First-principles data

| Crystal | Space group | Case | experiment | Theory | Remark | Result |
|---|---|---|---|---|---|---|
| Ag2BiNi2(AsO4)3 | I41/acd | - | - | r²SCAN+U | - | shear modulus G 46 GPa; Young's modulus (Y) 124 GPa |
| GeSi7C8 | P3m1 | (0001) surface | - | r2SCAN | may be polar | surface energy γ 3.8 J m-2 |
| LaTaO4 | C2/c | - | - | HSE06 | - | calculated smallest valence-to-conduction band separation at the same k-point 5.87 eV |
| ZnSnO2 | Pmn21 | - | - | r²SCAN+rVV10 | - | calculated density 5.67 g/cc; energy relative to competing phases 82 meV/atom; energy of cohesion 4.19 eV per atom |
| CaCo4Sn2Sb10 | P1 | - | - | r²SCAN+rVV10 | - | compression modulus 94 GPa |
| TaW2B(010) slab | Cmcm | - | - | r2SCAN | - | surface energy γ 3.5 J m-2 |
| PbLaCoRuO6 | Pc | - | - | r2SCAN | - | maximum local magnetic moment 2.57 μB; saturation magnetization 0.00 T; energy gain of the FM state over the most stable alternative spin configuration -11 meV per magnetic atom |
| Hf3TaWReB4 | Pm | - | - | r²SCAN, harmonic | - | minimum optical phonon frequency at q = 0 (r2SCAN, imaginary given as negative) 126 cm-1; largest vibrational wavenumber at the Brillouin-zone centre (r2SCAN, LO shift omitted) 635 cm-1; lowest wavenumber of the cell-doubling phonons calculated with r2SCAN (negative if imaginary) 87 cm-1; frequency of the leading phonon instability in r²SCAN (negative, 0 if no mode is unstable) 0 cm-1; maximum phonon frequency (r2SCAN) 637 cm-1; r²SCAN mean phonon frequency 311 cm-1 |
| orthorhombic BeSiN2 | - | - | - | r2SCAN | - | lattice thermal conductivity along the most conductive direction at 300 K (BTE, r2SCAN) 146.64 W/mK |
| C49 TiSi2(111) slab | Cmcm | - | TiSi2 (Fddd): work function = 3.95 eV | r2SCAN | - | work function 4.3 eV |
| LaSiAsPH | Pca21 | - | - | HSE06 | - | calculated smallest valence-to-conduction band separation at the same k-point 1.17 eV |
| LiCu2Ge | Fm-3m | - | - | r²SCAN, from the Fermi surface | - | ⟨ħω_p⟩ 7.78 eV |
| KMgHF2 | P-3m1 | - | - | r²SCAN+rVV10 | - | shear modulus G 46 GPa; Young's modulus (Y) 111 GPa |
| ScMn3Co4Sb4 | P-43m | - | - | r2SCAN | - | maximum local magnetic moment 3.82 μB; saturation magnetization 0.46 T; Fermi-level spin polarization magnitude 35 %; energy gain of the FM state over the most stable alternative spin configuration 38 meV per magnetic atom |
| PrNiSi | I41md | - | - | r2SCAN | 4f moments left out | magnetic moment 0.0 μB/atom |
| Mg6ZrS8 | Fm-3m | - | - | HSE06 | - | calculated band-gap energy 3.0 eV |
| CdSb2I2 | R-3m | temperature: 300 | - | Boltzmann equation in r²SCAN+D4 | - | directionally averaged lattice thermal conductivity κ_L at 300 K from the r2SCAN phonon BTE 1.84 W/mK; smallest principal value of the lattice thermal conductivity tensor at 300 K from the Boltzmann transport equation with r²SCAN 0.14 W/mK; κ_L,max/κ_L,min at 300 K (r2SCAN, BTE) 19.38; average relative linewidth ⟨Γ/ω⟩ at 300 K from the r2SCAN phonon Boltzmann equation 4.20 %; fraction of the phonon thermal conductivity carried by interband tunneling at 300 K (r2SCAN BTE) 3.00 % |
| HoRhGe2(103) slab | Immm | - | - | r2SCAN | - | surface energy γ 1.2 J m-2 |
| ZnMn3O7 | P63 | - | - | r2SCAN | the magnetic order is undecided | maximum local magnetic moment 2.51 μB; saturation magnetization 0.92 T; energy gain of the FM state over the most stable alternative spin configuration 0.0 meV per magnetic atom |
| La2Ge2Te | R-3m | - | - | r²SCAN+rVV10 | - | magnetic moment 0.0 μB/atom |
| Li2VO3 | C2/m | - | - | r²SCAN+U | - | calculated density 3.65 g/cc; energy relative to competing phases 26 meV/atom |
| CaVO3 | Pnma | - | - | r²SCAN+U, with HSE06's ε∞ | - | static relative permittivity 9 |
| CaGe2O5 | Pbam | - | CaGe2O5 (P1): volume = 11.28 Å³/atom (diffraction) | r²SCAN, at 300 K with vibrations | - | equilibrium volume at 300 K (r2SCAN + phonons) 10.97 Å^3/atom |
| Hf7C5Cl4 | P-3m1 | - | - | PBEsol | - | formation energy from the elements -1.3 eV per atom |